DFT-PBE predicts that BaCaF4 in R-3m, no. 166 (ε_biax = -0.75% in the (11-20) plane) has a computed minimum vertical band gap of 6.441 eV.
DFT-r2SCAN predicts that Hf2VWMn4 in R-3m, no. 166 (remark: doubtful: it includes the strain energy of another functional's geometry) has a formation energy from the elements of 0.02 eV atom⁻¹.
MACE-MPA-0 (machine-learned potential) predicts that AuAlO2 in R-3m has a cell volume per atom of 11.5 Å^3/atom.
MACE-MPA-0+D3(BJ) (machine-learned potential) predicts that AgH4AsO4 in P2/m, no. 10 has a softest optical mode frequency at q = 0 (negative if unstable) of -271.5 cm^-1.
DFT (LDA) gives Pt2Pd2Si3Ge in Pm, no. 6 a computed band-gap energy of 0.00 eV.
DFT-PBEsol predicts that cubic perovskite CaNbO3 in Pm-3m, no. 221 (remark: doubtful) has an average DOS within approximately ±0.2 eV of the Fermi level of 0.235 states/eV per atom.
DFT-PBE predicts that NiFe in C2/m, no. 12 (+0.8% [001] uniaxial strain) has a cell volume per atom of 11.4 Å^3/atom. When unstrained NiFe (P4/mmm) is measured, the volume is 11.49 Å³/atom (diffraction).
MACE-MPA-0 (machine-learned potential) predicts that GaAlN2 in Pmn21, no. 31 (ε_biax = +1.5% in the (100) plane) has a cell volume per atom of 11.4 Å^3/atom.
DFT-PBE gives MnCoF4 in Cmm2, no. 35 (-1.6% [010] uniaxial strain) a cell volume per atom of 12.6 Å^3/atom.
DFT-r2SCAN gives NbZrO4 in Pmn21, no. 31 a formation energy from the elements of -3.22 eV atom⁻¹.
PBE0 gives SiGeO4 in F-43m, no. 216 a computed band-gap energy of 6.87 eV.
SCAN predicts that gold monochloride in P63/mmc, no. 194 (remark: doubtful: it relaxed to a cell whose proportions differ from the given one's by over 8%) has a softest optical mode frequency at q = 0 (negative if unstable) of -101.1 cm^-1.
DFT-r2SCAN predicts that WMoN in R3m has a cell volume per atom of 12.1 Å^3/atom.
DFT-PBE gives KLuS2 in R-3m (at 2 GPa) an a-axis length of 3.927 angstrom, a lattice parameter c of 21.73 angstrom, a mass density of 4.777 g/cm³, a mean nearest-neighbour distance of 2.806 angstrom, a minimum first-shell coordination distance d_min of Lu of 2.698 angstrom and a longest center-to-vertex distance in the Lu coordination polyhedron of 2.698 angstrom. In experiments on KLuS2 (R-3m) at ambient pressure, a = 3.947 Å.
DFT-PBEsol gives Mo2IrCu in Pmm2 a longest center-to-vertex distance in the Ir coordination polyhedron of 2.793 angstrom.
PBE+U gives Mn4Al6WO16 in I-4, no. 82 a largest local magnetic moment (spin contribution) of 4.620 Bohr magnetons.